BiSb3Se3Te3, atomically thin sheet, strained +2.4% along both in-plane axes by DFT (PBEsol) (remark: doubtful) => IP 5.1 eV
Zn2Hg2S3Se in P3m1 by Stillinger-Weber (force field) => C44 27.07 GPa, VRH Poisson's ratio 0.329, aggregate compressional wave velocity VP 4.258 km s⁻¹, S-wave velocity of the polycrystalline material 2.151 km s⁻¹, ΘD (elastic) 251.5 K
Ta2LuYO8 in C2, uniaxial strain ε = +1% along [010] by r2SCAN meta-GGA => volume per atom 12 Å^3/atom
rock-salt tin arsenide in Fm-3m by r2SCAN meta-GGA => mean density of states in a window of roughly ±0.2 eV centred on EF 0.321 states/eV per atom, average band velocity magnitude at EF 14.62 10⁵ m/s
Al2PAs in R3m by DFT (PBEsol) => volume per atom 22 Å^3/atom
BiVLi2O6 in R3 by DFT (PBEsol) => harmonic average of the effective mass of holes over crystal directions 1.476 mₑ
PHF2 in P2_12_12_1, ε_biax = -2.25% in the (001) plane by r²SCAN+D3(BJ) (remark: doubtful) => CBM effective mass 0.71 mₑ
zirconium silicate in Cmmm, P = 12 GPa by DFT (PBEsol) => theoretical Eg 1.5 eV [experiment: ZrSiO4 (body-centred tetragonal, I41/amd) at ambient pressure: band gap 6.5 eV (approximate experimental value)]
Ag2LiF6 in P321 by DFT (PBEsol) => volume per atom 13 Å^3/atom
W2MoReS8 in Pmm2, +1.5% biaxial strain in the (010) plane by GFN1-xTB (tight binding) (remark: doubtful: it relaxed to a cell whose proportions differ from the given one's by over 8%) => mean density of states in a window of roughly ±0.4 eV centred on EF 0.214 states/eV per atom, strain-induced change in total energy 4.415 meV per atom, direction-averaged in-plane stress σip (positive for tension) 2.764 GPa
MnSn3Te4 in Pm-3m by r2SCAN meta-GGA (remark: doubtful: it includes the strain energy of another functional's geometry) => ΔEf -0.3 eV/atom
VTi3O8 in Cm, ε_biax = -3% in the (001) plane by r2SCAN meta-GGA => length of lattice vector a 11.84 Å, lattice parameter b 3.629 Å, unit-cell parameter c 6.690 Å, ρ 3.884 g/cc, mean nearest-neighbour (NN) spacing 1.818 Å, d_min(V–first shell) 1.666 Å
SnZn2GeO6 in C2/m, uniaxial strain ε = +2% along [001] by HSE06@PBE => theoretical direct gap Eg,dir 3.211 eV
V2Hf3N5 in Immm by PET-OMat-S (machine-learned potential) (remark: without LO-TO splitting) => top zone-centre optical mode 567 cm⁻¹
wurtzite indium nitride in P6_3mc, -2.25% (0001) biaxial strain, out-of-plane dimension fixed by DFT (PBEsol) (remark: without LO-TO splitting) => top zone-centre optical mode 601 cm⁻¹ [experiment: InN (F-43m): highest zone-centre phonon 457 cm⁻¹ (film, Raman scattering)]
Co2Ir2NiCu3 in P1, +0.8% biaxial strain in the (001) plane by DFT (PBE) => volume per atom 13 Å^3/atom